| Formula | Space group | System | Theory | Remark | Result | experiment |
|---|---|---|---|---|---|---|
| stumpflite (PtSb) | - | - | PBE | - | average volume per atom 21 Å³/atom | volume = 20.20 Å³/atom (diffraction) |
| MgCdNF | P-6m2 | at 5 GPa | LDA | - | computed bandgap energy 0.0 eV | - |
| tetragonal Al2Mo | No. 123 | +1.5% biaxial strain in the (001) plane | PET-OMat-S (machine-learned potential) | - | lowest Γ-point phonon frequency excluding acoustic modes (imaginary reported as negative) 164.1 cm-1 | - |
| K2BaSnO4 | C2/m | - | PBEsol | - | average volume per atom 17 Å³/atom | - |
| PtTe2 | - | sheet | LDA (VWN) | - | computed minimum direct energy gap 1.055 eV | - |
| orthorhombic Al4LiAu | No. 66 | - | PBEsol | - | enthalpy of formation -0.2 eV per atom | - |
| MgCdZn2S4 | Pm | +3% biaxial strain in the (001) plane | PBE | - | me* 0.18 m0 | - |
| monoclinic InSbAl2As4 | No. 6 | - | LDA | - | enthalpy of formation -0.1 eV per atom | - |
| HfSnS4 | Pc | - | HSE06 | - | computed minimum direct energy gap 1.070 eV | - |
| hexagonal ReSTe | No. 187 | - | PBE+D3(BJ) | - | N(E) within ~0.2 eV of EF 0.880 states/eV per atom | - |
| trigonal NiBi3O6 | No. 159 | - | r2SCAN | - | maximum site-projected spin moment 1.670 μB | - |
| monoclinic ordered HfS0.25Se1.75 | No. 8 | - | PBE+D3(BJ) | - | lattice parameter a 24.98 Å; lattice parameter b 3.706 Å; unit-cell edge length c 6.404 Å; volumetric mass density 7.526 g cm⁻³; average distance from each atom to its closest neighbor 2.635 Å; ∠(a, c) of the conventional cell 104.8 degrees | - |
| La3Ag3Si2Ge | P-6 | +1% biaxial strain in the (0001) plane | r2SCAN | doubtful | N(E) within ~0.2 eV of EF 0.105 states/eV per atom | - |
| tetragonal Sn2Ti2CeSb | No. 99 | - | PBEsol | doubtful: it includes the strain energy of another functional's geometry | enthalpy of formation -0.2 eV per atom | - |
| ScAlO3 | R32 | - | r2SCAN0 | - | computed minimum direct energy gap 7.647 eV | - |
| tetragonal AlScYN3 | No. 107 | - | PBEsol | doubtful: the gap is so narrow that the bands may be inverted | me* 0.18 m0 | - |